Formula & Space group & System & Method & Remark & Result & experiment \\
\hline
InNi2Sb & #51 & -1% uniaxial strain parallel to [001] & PBE & - & longest Ni–neighbour distance in the first coordination sphere 2.647 Å; average transverse strain 0.346 % & - \\
GeSiSn & #44 & +3% uniaxial strain parallel to [100] & PBE & - & cell volume per atom 26.9 Å³/atom & - \\
ordered In0.5Ga0.25Al0.25N & #156 & under biaxial strain of -1.6% in the (0001) plane & HSE06@PBE & - & computed bandgap energy 1.46 eV & - \\
ordered Cd0.75Zn0.25S0.5Se0.5 & #6 & -1.5% uniaxial strain parallel to [010] & PET-MAD-S 1.6 (machine-learned potential) & - & cell volume per atom 25.3 Å³/atom & - \\
COTl2 & #156 & - & SevenNet-l3i5 (machine-learned potential) & - & modulus of rigidity (Hill average) 25.22 GPa; E_VRH 67.36 GPa; c11 109.7 GPa; c12 58.79 GPa; c13 46.10 GPa; c33 96.35 GPa & - \\
NbS3TeW & #156 & under biaxial strain of +0.8% in the (0001) plane & PBE+D3(BJ) & - & unit-cell parameter a 3.256 Å; cell length c 12.69 Å; ρ_calc 7.136 g cm⁻³; ⟨dNN⟩ 2.497 Å; minimum distance from W to its nearest neighbors 2.430 Å; longest W–neighbour distance in the first coordination sphere 2.430 Å & - \\
monoclinic O2Zr & - & -1.2% uniaxial strain parallel to [100] & PBEsol & - & unit-cell parameter a 5.069 Å; lattice constant b 5.241 Å; cell length c 5.291 Å; ρ_calc 5.895 g cm⁻³; ⟨dNN⟩ 2.083 Å; minimum distance from Zr to its nearest neighbors 2.051 Å & O2Zr (monoclinic (baddeleyite), P21/c): a = 5.145, b = 5.208 Å (on the paper's own axes); unstrained O2Zr (monoclinic, P21/c): density = 5.82 g/cm³ \\
Pb2FeBiO6 & Fm-3m & - & PBEsol & not the ground state & unit-cell parameter a 8.136 Å; ρ_calc 9.559 g cm⁻³; ⟨dNN⟩ 2.097 Å; minimum distance from Bi to its nearest neighbors 2.212 Å; longest Bi–neighbour distance in the first coordination sphere 2.212 Å & - \\